DFT results

At the WC level, tetragonal USeAs (P4/nmm) shows a computed VBM–CBM gap of 0.0 eV. Experimentally, it has a band gap of 0 eV (PbFCl type, metallic, no gap).

At the PBEsol level, trigonal Pd2CoFe (P3m1) shows a computed VBM–CBM gap of 0.0 eV.

At the OFR2 level, orthorhombic TaAuS3 (Cmcm) (at a pressure of 12 GPa) shows a computed VBM–CBM gap of 0.0 eV.

At the AM05 level, orthorhombic PbGe2Si5 (Pmm2) shows a computed VBM–CBM gap of 0.0 eV.

According to PBEsol, Au8Ag (I4/mmm) (-1% uniaxial strain along [110]) has a computed VBM–CBM gap of 0.0 eV.

According to PBEsol+D3, CsZn2I5 (C2) has a computed VBM–CBM gap of 3.0 eV.

According to HSE06, orthorhombic MoTiHf4 (Amm2) (at a pressure of 2 GPa) has a computed VBM–CBM gap of 0.0 eV.

At the HSE06 level, orthorhombic InAl2P2Bi (Imm2) shows a computed VBM–CBM gap of 0.4 eV.

According to HSE06, tetragonal InRh2Pu2 (P4/mbm) ([110]–[001] shear strain: +1.5%) has a computed VBM–CBM gap of 0.0 eV.

According to HISS, hexagonal Ni7Ge (P-6m2) (+1.2% biaxial strain parallel to (0001)) (remark: doubtful: the cell isn't fully relaxed) has a computed VBM–CBM gap of 0.0 eV.

According to LDA, triclinic AuAg3Se6 (P-1) has a computed VBM–CBM gap of 0.0 eV.

At the PBEsol+DMFT level, orthorhombic In3AlRh2Au2Fe4Hf4 (Fmm2) shows a computed VBM–CBM gap of 0.0 eV.

According to HSE06, orthorhombic Mg2PN3 (Cmc21) (+1.2% biaxial strain parallel to (100)) has a computed VBM–CBM gap of 5.0 eV. When unstrained Mg2PN3 (Cmc21) is measured, the optical gap is 5.0 eV (at an unstated temperature, by diffuse reflectance spectroscopy).

According to HISS, Au3Bi (Pmmn) has a computed VBM–CBM gap of 0.0 eV.

At the SCAN0 level, orthorhombic CO2 (Pbcn) (at a pressure of 1 GPa) shows a computed VBM–CBM gap of 9.5 eV.

At the r2SCAN+D3(BJ) level, rhombohedral PbCaLi2Cl6 (R3) (+1.5% uniaxial deformation along [0001]) shows a computed VBM–CBM gap of 4.7 eV.

At the LDA level, rhombohedral InAgSe2 (R-3m) shows a computed VBM–CBM gap of 0.0 eV. Experiment gives InAgSe2 (chalcopyrite, I-42d) a band gap of 1.24 eV.

At the r2SCAN level, orthorhombic Bi3CoMn (Cmmm) shows a computed VBM–CBM gap of 0.0 eV.

At the PBEsol+DMFT level, tetragonal MnPb4Se2Te3 (I4mm) (remark: not the ground state) shows a computed VBM–CBM gap of 0.7 eV.

According to r2SCAN, CaTl2Se2O8 (R-3m) has a computed VBM–CBM gap of 4.3 eV.

According to vdW-DF-cx, La2AlInO6 (R-3) has a computed VBM–CBM gap of 4.0 eV.

At the HSE06 level, cubic MoSnCu6S8 (F-43m) (at a pressure of 6 GPa) shows a computed VBM–CBM gap of 1.7 eV.

According to GFN1-xTB (tight binding), 4H-Ge (+3% uniaxial deformation along [0001]) has a computed VBM–CBM gap of 0.0 eV.

According to HSE06+D3, cubic He (Fm-3m) has a computed VBM–CBM gap of 20.5 eV.

According to LDA, triclinic C52H32N6 (P-1) (at a pressure of 1 GPa) has a computed VBM–CBM gap of 1.3 eV.

At the v2-sregTM level, NaNbO3 (Pm-3m) (at 2 GPa) shows a computed VBM–CBM gap of 1.8 eV. Experiment gives NaNbO3 (cubic perovskite, Pm-3m) at ambient pressure a band gap of 3.29 eV.

According to rVV10, C6H8N2O3 (C2/c) (at 6 GPa) has a computed VBM–CBM gap of 2.8 eV.

According to HSE06+D3, monoclinic C22H17N (C2) (at a pressure of 4 GPa) has a computed VBM–CBM gap of 3.5 eV.

At the HSE06 level, hexagonal Ga2Ni3Sc (P63/mmc) (-2% uniaxial deformation along [0001]) shows a computed VBM–CBM gap of 0.0 eV.

At the PBEsol+U+SOC level, tetragonal Sn3Gd (P4/mmm) (-0.5% uniaxial deformation along [110]) shows a computed VBM–CBM gap of 0.0 eV.

According to HSE06, 2H-NiSrO3 (-1.5% uniaxial deformation along [1-100]) has a computed VBM–CBM gap of 3.1 eV.

At the HSE06+D3(BJ) level, C6N6O3 (P21) (+1.5% biaxial strain in the (001) plane) shows a computed VBM–CBM gap of 3.8 eV.